Crystal & Space group & Case & Functional & Result & experiment \\
\hline
fluorite-type PtAl2 & Fm-3m & Ga substituting for Al, 1 in 16 & PBEsol & a 5.897 Å; average bond length at the dopant site (4 nearest neighbors) 2.568 Å; relative change in mean atomic volume 0.044 % & - \\
HfPt3Se4Te4 & P3m1 & ultrathin sheet, 1L nanosheet & rev-vdW-DF2 & enthalpy of formation -0.4 eV/atom & - \\
Mg3Cd & - & (111) film, about 8 Å thick, with Ag for the outermost Cd & LDA & electron work function 4.0 eV & - \\
CaZn2Sb2 & P-3m1 & - & PBE & a 4.495 Å; c 7.477 Å; density 5.260 g/cc; mean distance to the closest neighbouring atom 2.822 Å; minimum interatomic distance 2.721 Å & a = 4.434, c = 7.449 Å (trigonal CaAl2Si2 type, 173 K, single crystal x-ray diffraction) \\
sudburyite (PdSb) & P63/mmc & (10-10) surface, 7.2 Å film & PBE & electron work function 4.6 eV & - \\
2H-LaBr2 & P63/mmc & sheet, 2 layers & LDA & electron work function 4.3 eV & - \\
Ca4Bi2O & I4/mmm & (100) face, 9.4 Å slab & PBEsol & ionization potential 3.1 eV & - \\
Bi2Sb2Se3Te3 & Pm & - & PBE+D3(BJ) & enthalpy of formation -0.2 eV/atom & - \\
AlAs & Pa-3 & (001) surface, 7.0 Å film & LDA & calculated direct band gap 1.959 eV & bulk AlAs (F-43m): smallest direct gap 3.13 eV \\
WTaTe4 & P-6m2 & vanadium substituting for Ta, 1/4 substitution & LDA & density of states within about 0.4 eV of the Fermi energy 0.408 states/eV per atom; spin polarization near E_F -5.65 %; total spin magnetic moment of the cell 1.709 μ_B; max. atomic spin moment m_s 1.221 μ_B & - \\
Co2NiSi6 & P-3m1 & Mn substituting for Co, dopant: Mn, 25% & PBEsol & density of states within about 0.4 eV of the Fermi energy 0.335 states/eV per atom; spin polarization near E_F -11.59 %; max. atomic spin moment m_s 1.349 μ_B & - \\
CaHCl & P6_3/mmc & - & PBE & calculated band gap E_g 3.7 eV & - \\
MoGeSi & I4mm & (110) face, 11.6 Å slab & r2SCAN & density of states within about 0.2 eV of the Fermi energy 0.493 states/eV per atom & - \\
InTe & - & (001)-oriented film, roughly 9 Å in thickness, outermost In sites occupied by Ga & r2SCAN & density of states within about 0.2 eV of the Fermi energy 0.432 states/eV per atom & - \\
Ti4C3N & R-3m & (11-20) face, 7.6 Å slab & PBEsol & density of states within about 0.2 eV of the Fermi energy 0.335 states/eV per atom & - \\
CrNbSe4 & P2/m & ultrathin sheet, 2L & PBE & magnetization M 0.4 Bohr magnetons per atom & - \\